Benchmark for UIr2Si2 (P4/nmm)

Band gap
- calculated, r2SCAN: 0.00 eV
- calculated, PBE: 0.00 eV
- experiment: 0 eV (CaBe2Ge2 type, a metal, no gap)

Volume
- calculated, r2SCAN: 16.76 Å³/atom
- calculated, PBE: 16.72 Å³/atom
- experiment: 16.25 Å³/atom (diffraction)